First-principles data

PBEsol gives rhombohedral SnZnO₂ (R3m) a theoretical density of 6.225 g/cm3, an average nearest-neighbor distance of 2.081 Å, a lattice constant a of 3.265 Å, a c of 37.47 Å and a ⟨d_NN⟩ (Sn site, 4-fold coordination) of 2.300 Å.

PBE predicts that tetragonal Sr₂TiSnO₆ (P4/mbm) has a theoretical density of 5.625 g/cm3, an average nearest-neighbor distance of 2.126 Å, a lattice constant a of 5.646 Å and a c of 8.110 Å.

PBE+D3(BJ) gives tetragonal MgO (magnesium oxide) (P4/nmm) a theoretical density of 2.239 g/cm3, an average nearest-neighbor distance of 1.989 Å, a lattice constant a of 3.977 Å, a c of 3.779 Å and a ⟨d_NN⟩ (Mg site, 4-fold coordination) of 1.989 Å. When MgO (magnesia, Fm-3m) is measured, the density is 3.58 g/cm³.

PBE gives monoclinic Ti₄HCl (P2/m) a theoretical density of 4.395 g/cm3, an average nearest-neighbor distance of 2.255 Å, a lattice constant a of 5.205 Å, a lattice constant b of 3.012 Å, a c of 5.498 Å and a lattice parameter β (conventional cell) of 92.63 degrees.

PBE predicts that PdPt2Ni (Pmmm) has a theoretical density of 15.93 g/cm3, an average nearest-neighbor distance of 2.686 Å, a lattice constant a of 2.748 Å, a lattice constant b of 3.808 Å, a c of 5.534 Å and a ⟨d_NN⟩ (Pd site, 12-fold coordination) of 2.756 Å.

PBEsol gives LiCu2 (P-3m1) a theoretical density of 6.303 g/cm3, an average nearest-neighbor distance of 2.525 Å, a lattice constant a of 2.525 Å, a c of 6.397 Å and a ⟨d_NN⟩ (Cu site, 12-fold coordination) of 2.550 Å.

PBE predicts that Au (Fm-3m) has a theoretical density of 18.26 g/cm3, an average nearest-neighbor distance of 2.937 Å, a lattice constant a of 4.154 Å and a ⟨d_NN⟩ (Au site, 12-fold coordination) of 2.937 Å. Experiment gives it a density of 19.3 g/cm³ (fc cubic, 293 K) and a = 4.07 Å (face-centered cubic, 293 K, printed as angstrom, possibly old kX scale).

PBEsol gives trigonal Pb₂CGe (P3m1) a theoretical density of 8.455 g/cm3, an average nearest-neighbor distance of 2.446 Å, a lattice constant a of 4.046 Å, a c of 13.83 Å and an average distance from the Pb site to its first coordination shell of 2.479 Å.

r2SCAN gives monoclinic Sn₂CGe (Cm) a theoretical density of 6.161 g/cm3, an average nearest-neighbor distance of 2.318 Å, a lattice constant a of 12.98 Å, a lattice constant b of 3.926 Å, a c of 6.917 Å and a lattice parameter β (conventional cell) of 99.98 degrees.

PBE gives orthorhombic TiMo₂NbO₈ (Pmmm) a theoretical density of 5.641 g/cm3, an average nearest-neighbor distance of 1.990 Å, a lattice constant a of 2.869 Å, a lattice constant b of 6.823 Å, a c of 6.928 Å and a ⟨d_NN⟩ (Mo site, 6-fold coordination) of 2.020 Å.

PBE gives orthorhombic Tl₄AgInH₈ (Cmmm) a theoretical density of 6.476 g/cm3, an average nearest-neighbor distance of 2.066 Å, a lattice constant a of 7.284 Å, a lattice constant b of 7.947 Å, a c of 9.287 Å and a ⟨d_NN⟩ (Tl site, 8-fold coordination) of 2.876 Å.

PBEsol gives Hg4Sb (R-3m) a theoretical density of 12.64 g/cm3, an average nearest-neighbor distance of 3.045 Å, a lattice constant a of 3.468 Å and a ⟨d_NN⟩ (Sb site, 12-fold coordination) of 3.312 Å.

PBEsol predicts that monoclinic Ni₄Mg₃Si₃ (Pm) has a theoretical density of 4.653 g/cm3, an average nearest-neighbor distance of 2.377 Å, a lattice constant a of 5.304 Å, a lattice constant b of 3.887 Å, a c of 6.783 Å and a lattice parameter β (conventional cell) of 90.04 degrees.

PBEsol gives hexagonal ScNbN₂Br₂ (P6̄m2) a theoretical density of 5.053 g/cm3, an average nearest-neighbor distance of 2.191 Å, a lattice constant a of 3.417 Å, a c of 10.58 Å and a ⟨d_NN⟩ (Br site, 3-fold coordination) of 2.657 Å.

PBE gives TaVO4 (Cmmm) (spins alternating (110) planes) a theoretical density of 7.245 g/cm3 and an average nearest-neighbor distance of 2.002 Å.

PBEsol gives akimotoite (magnesium metasilicate) a theoretical density of 3.773 g/cm3, an average nearest-neighbor distance of 1.818 Å, a lattice constant a of 4.748 Å, a c of 13.58 Å and a ⟨d_NN⟩ (Si site, 6-fold coordination) of 1.803 Å. In the lab, it shows a density of 3.8 g/cm³ (ilmenite, 298 K) and a = 4.722, c = 13.56 Å (ilmenite, hexagonal setting, powder X-ray diffraction).

PBE predicts that Cs2LiInBr6 (P4/mmm) (P4/mmm order with 67% unlike pairs) has a theoretical density of 4.132 g/cm3 and an average nearest-neighbor distance of 2.962 Å.

PBEsol predicts that orthorhombic Zr₃Ag₃Zn₂ (Pmm2) has a theoretical density of 8.401 g/cm3, an average nearest-neighbor distance of 2.826 Å, a lattice constant a of 4.826 Å, a lattice constant b of 5.692 Å, a c of 5.239 Å and a ⟨d_NN⟩ (Zn site, 12-fold coordination) of 2.933 Å.

PBE+D3(BJ) gives 1T-SnSe2 (P-3m1) a theoretical density of 6.012 g/cm3, an average nearest-neighbor distance of 2.727 Å, a lattice constant a of 3.835 Å, a c of 6.000 Å and a ⟨d_NN⟩ (Sn site, 6-fold coordination) of 2.727 Å. In the lab, SnSe2 (P-3m1) shows a density of 6.01 g/cm³ (trigonal) and a = 3.81, c = 6.14 Å (single crystal).

rev-vdW-DF2 gives hexagonal ZrSeTe (P6̄m2) a theoretical density of 5.954 g/cm3, an average nearest-neighbor distance of 2.820 Å, a lattice constant a of 3.780 Å, a c of 13.42 Å and a ⟨d_NN⟩ (Zr site, 6-fold coordination) of 2.820 Å.

PBEsol gives orthorhombic TiPtNi₂Si₈ (Cmmm) a theoretical density of 5.583 g/cm3, an average nearest-neighbor distance of 2.368 Å, a lattice constant a of 7.296 Å, a lattice constant b of 12.83 Å, a c of 3.718 Å and a ⟨d_NN⟩ (Pt site, 8-fold coordination) of 2.571 Å.

PBE gives trigonal In₃AlGa₂Sb₆ (P31m) a theoretical density of 5.167 g/cm3, an average nearest-neighbor distance of 2.744 Å, a lattice constant a of 7.847 Å, a c of 7.482 Å and an average distance from the Sb site to its first coordination shell of 2.781 Å.

r2SCAN predicts that tetragonal YAgTi₂O₆ (I4̄2m) has a theoretical density of 5.751 g/cm3, an average nearest-neighbor distance of 2.049 Å, a lattice constant a of 5.342 Å, a c of 7.862 Å and a ⟨d_NN⟩ (Y site, 4-fold coordination) of 2.305 Å.

PBE+D3(BJ) predicts that trigonal TaMoSe₃Te (P3m1) has a theoretical density of 8.233 g/cm3, an average nearest-neighbor distance of 2.595 Å, a lattice constant a of 3.404 Å, a c of 25.79 Å and a ⟨d_NN⟩ (Ta site, 6-fold coordination) of 2.633 Å.